First-principles data

Mg2B (space group C2/m) was studied in r2SCAN meta-GGA, where its volume equals 15.8 A^3/atom. Sc6Te4S (space group C2/m) was studied in DFT (PBEsol), where its volume equals 24.1 A^3/atom. Within PET-MAD-S 1.6 (machine-learned potential), tetragonal Cd2SnS4 (space group No. 121) is found to have a volume of 26.8 A^3/atom. rhombohedral InTeS2 (space group No. 166) was studied in DFT (PBEsol), where its volume equals 24.9 A^3/atom. Within DFT (PBEsol), monoclinic CaAs2 (space group No. 11) is found to have a volume of 22.1 A^3/atom. Within DFT (PBEsol), Mg2HfTi3O10 (space group Cm) is found to have a volume of 11.8 A^3/atom. Within PET-OMAD-S+D3(BJ) (machine-learned potential), tetragonal Be2SiCN4 (space group No. 82) is found to have a volume of 7.1 A^3/atom. Within PET-OMat-S (machine-learned potential), orthorhombic RuSn (space group No. 65) is found to have a volume of 20.0 A^3/atom. hexagonal Na3Ca3Sb2Bi (space group No. 189) was studied in DFT (PBEsol), where its volume equals 28.7 A^3/atom. orthorhombic InAl4Sb5 (space group No. 44) was studied in DFT (PBEsol), where its volume equals 30.3 A^3/atom. CoPt2Cu2 (space group R-3m) was studied in EAM (force field), where its volume equals 12.7 A^3/atom. Within r2SCAN+D3(BJ), monoclinic ZrSn3Se8 (space group No. 10) is found to have a volume of 26.4 A^3/atom. Within r2SCAN+rVV10, tetragonal MoRh4 (space group No. 139) is found to have a volume of 13.9 A^3/atom. Within r2SCAN meta-GGA, orthorhombic Ca2GeS4 (space group No. 70) is found to have a volume of 25.0 A^3/atom. Within SevenNet-0 (machine-learned potential), orthorhombic In2BiSe4 (space group No. 74) is found to have a volume of 30.5 A^3/atom. monoclinic Cs2Li3Br5 (space group No. 12) was studied in r2SCAN meta-GGA, where its volume equals 31.5 A^3/atom. Within BEEF-vdW, hexagonal Ti2PtAl3 (space group No. 194) (remark: doubtful) is found to have a volume of 15.9 A^3/atom. Within DFT (PBEsol), monoclinic PbGe5SSe5 (space group No. 6) is found to have a volume of 22.6 A^3/atom. Within rev-vdW-DF2, monoclinic Sb2SeTe2 (space group No. 10) is found to have a volume of 31.2 A^3/atom. As measured, Sb2SeTe2 (R-3m) has a volume of 30.32 Å³/atom (302 K, diffraction). monoclinic Zn4P2SbAs5 (space group No. 8) was studied in r2SCAN meta-GGA, where its volume equals 22.5 A^3/atom. monoclinic HfZr3GaSi (space group No. 5) was studied in DFT (PBEsol), where its volume equals 19.1 A^3/atom. Within DFT (PBEsol), monoclinic Ca2AlBiO6 (space group No. 14) is found to have a volume of 11.7 A^3/atom. rhombohedral La2NiZnO6 (space group No. 148) was studied in r2SCAN meta-GGA, where its volume equals 11.5 A^3/atom. Within r2SCAN meta-GGA, tetragonal SrAu2P (space group No. 119) is found to have a volume of 23.0 A^3/atom.